DFT results

At the MACE-MPA-0+D3(BJ) (machine-learned potential) level, ZrTiCl8 in P-1 (2 + 2 superlattice) shows a polycrystalline shear modulus in the Voigt-Reuss-Hill approximation of 7.21 GPa, an E_Hill of 18.46 GPa and a Poisson's ratio (Hill) of 0.280.
At the PET-MAD-S 1.6 (machine-learned potential) level, orthorhombic WGaB in Cmcm shows a polycrystalline shear modulus in the Voigt-Reuss-Hill approximation of 147.9 GPa, an E_Hill of 365.5 GPa, a highest Γ-point phonon frequency of the simulation cell of 736.2 cm-1, a Poisson's ratio (Hill) of 0.236, an aggregate compressional wave velocity VP of 5.799 km/s and a shear sound speed (polycrystalline) of 3.409 km/s.
According to MEAM (force field), NiPd in P4/nmm (2 + 2 superlattice) has a polycrystalline shear modulus in the Voigt-Reuss-Hill approximation of 65.57 GPa, an E_Hill of 176.2 GPa, a Poisson's ratio (Hill) of 0.343, an aggregate compressional wave velocity VP of 5.098 km/s, a shear sound speed (polycrystalline) of 2.490 km/s and a θD from the mean sound velocity of 354.5 K.
According to PET-OMat-S (machine-learned potential), hexagonal Co2AgPd in P-6m2 (1 + 1 superlattice) has a polycrystalline shear modulus in the Voigt-Reuss-Hill approximation of 55.63 GPa, an E_Hill of 147.7 GPa, a C11 of 235.6 GPa, a C12 of 119.4 GPa, a C13 of 85.42 GPa and a C33 of 235.8 GPa.
At the SevenNet-0 (machine-learned potential) level, orthorhombic TaNbAsP in Imm2 (1 + 1 superlattice) shows a polycrystalline shear modulus in the Voigt-Reuss-Hill approximation of 60.39 GPa, an E_Hill of 162.1 GPa and a highest Γ-point phonon frequency of the simulation cell of 334.5 cm-1.
According to PET-MAD-S 1.6 (machine-learned potential), orthorhombic BaSrCl4 in Pmmn (2 + 2 superlattice) has a polycrystalline shear modulus in the Voigt-Reuss-Hill approximation of 13.38 GPa, an E_Hill of 35.62 GPa, a Poisson's ratio (Hill) of 0.331, an aggregate compressional wave velocity VP of 4.000 km/s, a shear sound speed (polycrystalline) of 2.010 km/s and a θD from the mean sound velocity of 214.5 K.
According to SevenNet-l3i5 (machine-learned potential), orthorhombic AgCu3Ni2Al2 in Pmm2 has a polycrystalline shear modulus in the Voigt-Reuss-Hill approximation of 36.93 GPa, an E_Hill of 101.3 GPa, a highest Γ-point phonon frequency of the simulation cell of 305.9 cm-1, a Poisson's ratio (Hill) of 0.372, an aggregate compressional wave velocity VP of 4.884 km/s and a shear sound speed (polycrystalline) of 2.204 km/s.
According to PET-OMat-S (machine-learned potential), trigonal RhNiCu in P3m1 has a polycrystalline shear modulus in the Voigt-Reuss-Hill approximation of 83.23 GPa, an E_Hill of 216.7 GPa, a C11 of 323.3 GPa, a C12 of 128.4 GPa, a C13 of 104.4 GPa and a C33 of 319.3 GPa.
At the PET-OMat-S (machine-learned potential) level, tetragonal Fe2Co3Ni3 in P-4m2 shows a polycrystalline shear modulus in the Voigt-Reuss-Hill approximation of 87.08 GPa, an E_Hill of 224.1 GPa, a C11 of 235.8 GPa, a C12 of 135.7 GPa, a C13 of 149.4 GPa and a C33 of 237.7 GPa.
At the EAM (force field) level, FeW in Pm-3m (1 + 1 superlattice) shows a polycrystalline shear modulus in the Voigt-Reuss-Hill approximation of 110.5 GPa, an E_Hill of 292.6 GPa and a Poisson's ratio (Hill) of 0.324.
According to PET-MAD-S 1.6 (machine-learned potential), orthorhombic K2PtSeS in Pmmm (1 + 1 superlattice) has a polycrystalline shear modulus in the Voigt-Reuss-Hill approximation of 19.98 GPa, an E_Hill of 50.11 GPa, a Poisson's ratio (Hill) of 0.254, an aggregate compressional wave velocity VP of 3.491 km/s, a shear sound speed (polycrystalline) of 2.005 km/s and a θD from the mean sound velocity of 224.7 K.
According to PET-OMAD-S (machine-learned potential), trigonal PdPtBiSn in P3m1 (1 + 1 superlattice) has a polycrystalline shear modulus in the Voigt-Reuss-Hill approximation of 32.43 GPa, an E_Hill of 88.76 GPa and a highest Γ-point phonon frequency of the simulation cell of 195.0 cm-1.
According to PET-OMAD-S (machine-learned potential), monoclinic MgCdSeS in Pc (2 + 2 superlattice) has a polycrystalline shear modulus in the Voigt-Reuss-Hill approximation of 14.83 GPa and an E_Hill of 40.68 GPa.
According to SevenNet-l3i5 (machine-learned potential), monoclinic Co2Ni2Si3Ge in Pm (1 + 1 superlattice) has a polycrystalline shear modulus in the Voigt-Reuss-Hill approximation of 41.26 GPa, an E_Hill of 114.5 GPa and a highest Γ-point phonon frequency of the simulation cell of 386.5 cm-1.
According to SevenNet-l3i5 (machine-learned potential), Sc2TaNbRu2Fe2 in P4mm (1 + 1 superlattice) has a polycrystalline shear modulus in the Voigt-Reuss-Hill approximation of 41.36 GPa, an E_Hill of 113.1 GPa, a C11 of 225.9 GPa, a C12 of 157.6 GPa, a C13 of 111.9 GPa and a C33 of 141.6 GPa.
At the MACE-MPA-0 (machine-learned potential) level, orthorhombic Sr2BiTaO6 in Amm2 shows a polycrystalline shear modulus in the Voigt-Reuss-Hill approximation of 10.87 GPa, an E_Hill of 29.96 GPa, a highest Γ-point phonon frequency of the simulation cell of 826.6 cm-1, a Poisson's ratio (Hill) of 0.378, an aggregate compressional wave velocity VP of 3.504 km/s and a shear sound speed (polycrystalline) of 1.552 km/s.
According to PET-MAD-S 1.6 (machine-learned potential), rhombohedral Cs2SnBr3Cl3 in R-3m (2 + 2 superlattice) has a polycrystalline shear modulus in the Voigt-Reuss-Hill approximation of 5.94 GPa, an E_Hill of 15.20 GPa, a Poisson's ratio (Hill) of 0.279, an aggregate compressional wave velocity VP of 2.225 km/s, a shear sound speed (polycrystalline) of 1.232 km/s and a θD from the mean sound velocity of 125.6 K.
At the PET-OMAD-S (machine-learned potential) level, InGaSeS in P21 (2 + 2 superlattice) shows a polycrystalline shear modulus in the Voigt-Reuss-Hill approximation of 19.88 GPa, an E_Hill of 48.80 GPa, a Poisson's ratio (Hill) of 0.228, an aggregate compressional wave velocity VP of 3.224 km/s, a shear sound speed (polycrystalline) of 1.915 km/s and a θD from the mean sound velocity of 223.2 K.
According to PET-MAD-S 1.6 (machine-learned potential), trigonal Zr2Ti2NbWN6 in P3m1 (1 + 1 superlattice) has a polycrystalline shear modulus in the Voigt-Reuss-Hill approximation of 92.24 GPa, an E_Hill of 244.2 GPa, a C11 of 323.4 GPa, a C12 of 141.3 GPa, a C13 of 208.9 GPa and a C33 of 338.1 GPa.
According to PET-OMAD-S (machine-learned potential), cubic Ta6SnSb in Pm-3 (1 + 1 superlattice) has a polycrystalline shear modulus in the Voigt-Reuss-Hill approximation of 77.44 GPa, an E_Hill of 203.7 GPa and a highest Γ-point phonon frequency of the simulation cell of 213.9 cm-1.
At the DFT (PBE) level, zinc-blende gallium monoarsenide in F-43m shows a polycrystalline shear modulus in the Voigt-Reuss-Hill approximation of 40.72 GPa, an E_Hill of 99.91 GPa, a C11 of 99.49 GPa, a C12 of 41.70 GPa, a C44 of 51.24 GPa and a Poisson's ratio (Hill) of 0.227. Experimentally, it has a shear modulus of 46.6 GPa, a Young's modulus of 118 GPa, a C11 of 119 GPa (zincblende, 300 K, recommended value), a C12 of 53.72 GPa (zincblende, single crystal, 298 K, adiabatic), a C44 of 59.9 GPa (zincblende, 300 K) and a Poisson's ratio of 0.24.
According to PET-OMAD-S (machine-learned potential), tetragonal HgZnSiS4 in I-4 has a polycrystalline shear modulus in the Voigt-Reuss-Hill approximation of 22.44 GPa, an E_Hill of 57.02 GPa, a C11 of 73.18 GPa, a C12 of 47.53 GPa, a C13 of 25.62 GPa and a C33 of 48.01 GPa.
According to DFT (PBE), fluorite-type SrCl2 in Fm-3m has a polycrystalline shear modulus in the Voigt-Reuss-Hill approximation of 13.39 GPa, an E_Hill of 35.57 GPa, a C11 of 67.77 GPa, a C12 of 17.96 GPa, a C44 of 8.60 GPa and a Poisson's ratio (Hill) of 0.329. When SrCl2 (Fm-3m) is measured, the shear modulus is 14.34 GPa (fluorite, single crystal, 300 K, isotropic Hill average from single-crystal elastic constants, ultrasonic pulse), the C11 is 68 GPa (fluorite, single crystal, 300 K, ultrasonic), the C12 is 16 GPa (fluorite, single crystal, 300 K, ultrasonic), the C44 is 9.72 GPa (195 K, ultrasonic pulse echo) and the Poisson's ratio is 0.313 (fluorite, single crystal, 300 K, isotropic Hill average from single-crystal elastic constants, ultrasonic pulse).
At the PET-OMAD-S (machine-learned potential) level, Al3Ga3P2As2Sb2 in Pm (1 + 1 superlattice) shows a polycrystalline shear modulus in the Voigt-Reuss-Hill approximation of 33.19 GPa and an E_Hill of 84.37 GPa.